Simulation summary

monoclinic Cu2CdSnO4 (space group C2/m, no. 12), under biaxial strain of -2% in the (001) plane / PBE+D3(BJ) / atomic volume: 14.2 Å3/atom
orthorhombic MnCoB2 (space group Pmn21, no. 31), +2.4% uniaxial strain parallel to [001] / PBE / near-Fermi-level density of states (DOS, window half-width ≈ 0.2 eV): 0.507 states/eV per atom / spin polarisation of the electronic states near the Fermi level: -49.05 % / maximum spin magnetic moment on a single atom: 1.826 Bohr magnetons / strain energy per atom: 4.967 meV/atom / uniaxial stress σ (positive in tension): 8.229 GPa
HgTe (space group F-43m), +1.6% uniaxial strain along [110], other dimensions held / LDA / lowest Γ-point phonon frequency excluding acoustic modes (imaginary reported as negative): 113.9 cm⁻¹
Th2BiN2 (space group I4/mmm), at 1 GPa / r²SCAN / a-axis length: 4.058 Å / c-axis lattice parameter: 14.04 Å / crystallographic density D_x: 10.07 g cm⁻³ / average nearest-neighbour interatomic distance: 2.609 Å / distance from bismuth to the closest atom in its first coordination shell: 3.715 Å / largest Bi–ligand distance in the first coordination shell: 4.058 Å; vs experimental value: Th2BiN2 (I4/mmm) at ambient pressure: a = 4.075, c = 13.62 Å (diffraction); Th2BiN2 (U2N2Sb type, body-centered tetragonal, I4/mmm) at ambient pressure: density 10.3 g/cm³ (X-ray density)
rhombohedral SnSi7 (space group R3m, no. 160) / PBE / atomic volume: 22.1 Å3/atom
rhombohedral MgNiO2 (space group R-3m, no. 166), under biaxial strain of +1.2% in the (0001) plane / rigid-ion Morse (force field) / strain energy per atom: 2.981 meV/atom / average in-plane normal stress (+ tensile, − compressive): 4.171 GPa
SiGe (space group P-3m1) / rSCAN / atomic volume: 21.4 Å3/atom
NdS (space group Fm-3m), -1.2% uniaxial strain along [001] / PBE / crystallographic density D_x: 6.114 g cm⁻³ / average nearest-neighbour interatomic distance: 2.857 Å / distance from neodymium to the closest atom in its first coordination shell: 2.857 Å / largest Nd–ligand distance in the first coordination shell: 2.895 Å / average Poisson strain: 0.112 %; vs experimental value: unstrained NdS (cubic, Fm-3m): density 6.36 g/cm³ (theoretical density)